Calculated properties

MnCr2TiSe6 in R3 was studied in HSE06, where its calculated energy band gap equals 0.51 eV.
Within HISS, Fe7InCN in P4/nmm (remark: doubtful: the cells may be in different spin or electronic states, so their differences needn't come from the stated change) is found to have a magnetization M of 1.87 Bohr magnetons per atom.
silver tetracyanoborate in P-43m, #215 (under uniaxial strain of +1.6% in the [001] direction, other dimensions fixed) was studied in r2SCAN, where its electron effective mass equals 2.53 mₑ.
Within r2SCAN, Ti6Nb3FeRu2 in Cmmm, #65 (uniaxial strain ε = -4.5% along [100]) is found to have a maximum first-shell bond length around ruthenium of 2.714 Å and an average lateral strain of 2.071 %.
Within PBEsol, CoNi3 in P-6m2, #187 (biaxially strained by +1.5% in the (0001) plane) is found to have an average Fermi velocity of 2.342 10⁵ m/s, a spin polarisation of the electronic states near the Fermi level of -77.25 %, a maximum spin magnetic moment on a single atom of 1.690 μ_B, an energy relative to the unstrained structure of 6.441 meV/atom and an average in-plane stress (tensile positive) of 6.271 GPa. In experiments on unstrained CoNi3 (alloy, Fm-3m), the ordered moment is 1.9 μB (for Co, neutron diffuse scattering).
Within PBEsol+DMFT, Sc3CoAg2 in P4/mmm, #123 (biaxially strained by +0.75% in the (001) plane) is found to have a largest screened d-shell local moment in the paramagnetic phase of 0.335 μ_B, a maximum equal-time d-shell moment of 1.455 μ_B and a quasiparticle mass enhancement factor m*/m_b of 1.205.
Within OFR2, DyFe3B2 in P6/mmm, #191 (remark: doubtful) is found to have a mean density of states in a window of roughly ±0.2 eV centred on E_F of 1.245 states/eV per atom.
oP10-iron tetraboride (uniaxial strain ε = +2% along [010]) was studied in OFR2, where its atomic volume equals 7.2 Å³/atom. Experimentally, unstrained FeB4 (Pnnm) has a volume of 7.28 Å³/atom (diffraction).